[r²SCAN] LiCuAuSi [F-43m]: heat of formation = -0.2 eV per atom
[a learned potential, on a structure that the potential relaxed and DFT didn't] Lu4Cr2O9 [Pmc2_1]: MLIP-relaxed volume (no DFT relaxation) = 11.38 Å^3/atom, E_f (MLIP energy and geometry, not DFT-relaxed) = -3.422 eV per atom, machine-learned force field energy above the hull of competing phases (MLFF-optimised geometry, not optimised by DFT) = 51 meV per atom
[r²SCAN] Hf2Os3IrGe2 [P-4m2]: V/N = 16 Å^3/atom
[r²SCAN+rVV10] Na2AuBi [P4_12_12]: heat of formation = -0.2 eV per atom
[r²SCAN+U] SrFeBO4 [P6_3]: V/N = 12 Å^3/atom
[r²SCAN] U2VC3 [R-3m] (remark: the magnetic order is undecided): maximum on-site magnetic moment = 1.03 μB, saturation magnetic polarisation Js = 0.00 T, abs((N_↑ − N_↓)/(N_↑ + N_↓)) at EF = 0.0 %, magnetic energy difference ΔE = E_other − EFM (lowest-energy other order) = -3 meV per magnetic atom
[r²SCAN] Cs5AuSn4 [P-1]: V/N = 49 Å^3/atom
[r²SCAN+U] Co4Mn11O24 [Cm]: maximum on-site magnetic moment = 4.01 μB, saturation magnetic polarisation Js = 0.72 T, magnetic energy difference ΔE = E_other − EFM (lowest-energy other order) = -39 meV per magnetic atom
[r²SCAN+rVV10] RbTiCl3 [P-6m2]: density ρ = 3.21 g cm⁻³, E_hull (compound itself excluded from the hull) = 37 meV per atom, cohesive energy per atom = 3.99 eV per atom
[HSE] Mg3WN4 [I4/mmm]: density ρ = 6.60 g cm⁻³
[GGA-PBE] K4Fe3F12 [R-3m]: computed band gap = 0.1 eV
[r²SCAN] RbNaZrF6 [Cmcm]: heat of formation = -3.6 eV per atom
[r²SCAN] GdLuAu2Si2 [P-6m2]: net magnetic moment μ = 0.0 μB/atom
[r²SCAN] elpasolite Cs2KBiF6: density ρ = 4.73 g cm⁻³, cohesive energy per atom = 3.83 eV per atom
[GGA-PBE] Ti3N [P6322]: net magnetic moment μ = 0.0 μB/atom
[HSE] α-cadmium sulphate [Pmn2_1]: computed band gap = 5.3 eV
[r²SCAN] TlFeCr2O8 [C2/m]: heat of formation = -1.7 eV per atom
[r²SCAN] K3NiO3 [P21/m] (remark: the magnetic order is undecided): net magnetic moment μ = 0.4 μB/atom
[HSEsol] LaCuSe2 [P2_1/c]: V/N = 23 Å^3/atom [measured: volume = 23.06 Å³/atom (diffraction)]
[r²SCAN] Cs5LiS3 [Pm]: V/N = 36 Å^3/atom
[r²SCAN] Na2TlAs [Fm-3m]: elastic shear modulus = 21 GPa, Young's modulus = 52 GPa
[HSE] RbTl3Te4 [I422]: computed min. direct gap = 1.20 eV
[r²SCAN+rVV10] CaNi2AlO6 [C2]: heat of formation = -2.1 eV per atom
[r²SCAN+rVV10] NaSbSe2 [Cc]: net magnetic moment μ = 0.0 μB/atom